monoclinic InAl<sub>3</sub>AsSb<sub>3</sub> (Pm)
functional: DFT-HSE06
calculated widest gap near the Fermi level: 0.867 eV
calculated gap between filled and empty levels: 0.867 eV

BaB2GeO6 (R-3), Ga substituting for Ge, 1 in 7
functional: optB88-vdW
calculated widest gap near the Fermi level: 4.115 eV
calculated gap between filled and empty levels: 0.000 eV

wolframite-type MgMoO<sub>4</sub> (P2/c), Fe at the Mo position (FeMo), 1 in every 4 substituted
functional: DD-r2SCANH
calculated widest gap near the Fermi level: 1.736 eV
calculated gap between filled and empty levels: 1.256 eV
net spin moment of the cell: 2 μB
largest spin moment on one atom: 2.623 μB
observed: undoped MgMoO4 (C2/m): band gap = 4.97 eV (single crystal, optical absorption edge)

tetragonal scheelite BiVO<sub>4</sub>, Ag at the vanadium position (Ag<sub>V</sub>), 1 in every 4 substituted
functional: DFT-HSE06
calculated widest gap near the Fermi level: 1.470 eV
calculated gap between filled and empty levels: 0.372 eV
net spin moment of the cell: 0.000 μB
largest spin moment on one atom: 0.001 μB

monoclinic Hg<sub>4</sub>SiSe<sub>6</sub> (Cc)
functional: DFT-HSE06
calculated widest gap near the Fermi level: 0.750 eV
calculated gap between filled and empty levels: 0.750 eV

wurtzite-stannite MgCu<sub>2</sub>SiS<sub>4</sub>, Te at the Mg position (TeMg), 1 in every 4 substituted
functional: DFT-HSE06
calculated widest gap near the Fermi level: 1.975 eV
calculated gap between filled and empty levels: 1.975 eV
observed: undoped MgCu2SiS4 (orthorhombic, Pmn21): band gap = 3.2 eV

tetragonal Sn<sub>3</sub>Si<sub>5</sub> (P-4m2), Al at the Sn position (AlSn) (site 2 of 2), 1 in every 12 substituted
functional: optB88-vdW
calculated widest gap near the Fermi level: 0.326 eV
calculated gap between filled and empty levels: 0.000 eV

Bi2Se2Te, S substituting for Se (6-fold site) in a sheet, 1 in 14
functional: DFT (LDA)
calculated widest gap near the Fermi level: 0.792 eV
calculated gap between filled and empty levels: 0.792 eV

orthorhombic Cd<sub>5</sub>S<sub>3</sub>Se<sub>2</sub> (Imm2), neutral O at an interstitial site (O<sub>i</sub>), 30 atoms/cell
functional: DFT-HSE06
calculated widest gap near the Fermi level: 1.653 eV
calculated gap between filled and empty levels: 1.653 eV

orthorhombic InGa<sub>5</sub>As<sub>3</sub>Sb<sub>3</sub> (Pmm2)
functional: DFT-HSE06
calculated widest gap near the Fermi level: 0.517 eV
calculated gap between filled and empty levels: 0.517 eV

rhombohedral TlAsTe<sub>2</sub> (R3m)
functional: TM
calculated widest gap near the Fermi level: 0.383 eV
calculated gap between filled and empty levels: 0.383 eV
observed: TlAsTe2 (amorphous): optical gap = 0.62 eV (300 K)

monoclinic LuSeO<sub>3</sub>F (P2<sub>1</sub>/m), Br at the O position (BrO) (3-fold site), 1 in every 12 substituted
functional: DFT-PBEsol
remark: doubtful
calculated widest gap near the Fermi level: 2.014 eV

rhombohedral SnZrO<sub>3</sub> (R-3), neutral Zr self-interstitial (Zr<sub>i</sub>), 40 atoms/cell
functional: CAM-B3LYP
calculated widest gap near the Fermi level: 3.637 eV
calculated gap between filled and empty levels: 3.637 eV

monoclinic Cd₆SSeTe₄ (Cm, no. 8), neutral V_Cd (site 2 of 6), 24-atom supercell
functional: DFT-r2SCAN
calculated widest gap near the Fermi level: 1.008 eV
calculated gap between filled and empty levels: 0.000 eV

tetragonal Hf<sub>3</sub>GeO<sub>8</sub> (I-42m)
functional: DFT-r2SCAN
calculated widest gap near the Fermi level: 5.217 eV
calculated gap between filled and empty levels: 5.217 eV

monoclinic AlBrI<sub>2</sub> (Cm), neutral I vacancy (VI) (2-fold site), 36 atoms/cell
functional: DD-r2SCANH
calculated widest gap near the Fermi level: 2.126 eV
calculated gap between filled and empty levels: 0.663 eV
net spin moment of the cell: 1 μB
largest spin moment on one atom: 0.125 μB